Q: What does HSE06+D3(BJ) give for a two-dimensional structure of orthorhombic S3 Sn2 Te1 [Pmc2₁] (1 layer)?
A: The calculated Eg (direct) is 0.636 eV.

Task: estimate the TPSS result for a two-dimensional structure of monoclinic Hg1 Se2 Te1 [C2/m] (5 layers).
Answer: calculated Eg (direct) 0.639 eV

Task: estimate the HISS result for NaScGe₂O₆ pyroxene (001) (8.0 Å film).
Answer: calculated Eg (direct) 4.375 eV

Q: What does HSE06+D3 give for SiP [R-3m]?
A: The calculated Eg (direct) is 2.864 eV.
Experiment gives SiP (Cmc21) a band gap of 1.71 eV.

Task: estimate the r2SCAN result for orthorhombic Be1 Cd1 Se2 (100) [Pna2₁] (13.5 Å film).
Answer: calculated Eg (direct) 2.435 eV

Task: estimate the HSE06 result for monoclinic Pb3 S1 Se2 (010) [P2₁/m] (4.3 Å film).
Answer: calculated Eg (direct) 2.438 eV

Q: What does HSE12 give for monoclinic Bi5 Sb1 Se3 Te6 [Cm]?
A: The calculated Eg (direct) is 0.812 eV and the directionally averaged hole effective mass (harmonic mean) is 0.245 m0.

Q: What does HISS give for a two-dimensional structure of trigonal F2 O6 P2 Ti1 [P3̄m1] (3 layers)?
A: The calculated Eg (direct) is 4.979 eV and the directionally averaged hole effective mass (harmonic mean) is 1.180 m0.

Q: What does HSE06 give for monoclinic Cd2 S2 Te1 Zn1 (010) [Cm] (4.1 Å film)?
A: The calculated Eg (direct) is 3.169 eV.

Task: estimate the rev-vdW-DF2 result for the (11-20) surface of Sn2Ge3SeTe4 [R3m] (4.3 Å film).
Answer: calculated Eg (direct) 0.909 eV

Q: What does HISS give for the (010) surface of CdZn4S5 [Imm2] (9.6 Å film)?
A: The calculated Eg (direct) is 3.668 eV.
As measured, CdZn4S5 (alloy, F-43m) has a band gap of 3.25 eV (film, 190 nm, optical absorption).

Task: estimate the HSE06 result for the (010) surface of SrInClBr2 [P21/m] (11.8 Å film).
Answer: calculated Eg (direct) 4.177 eV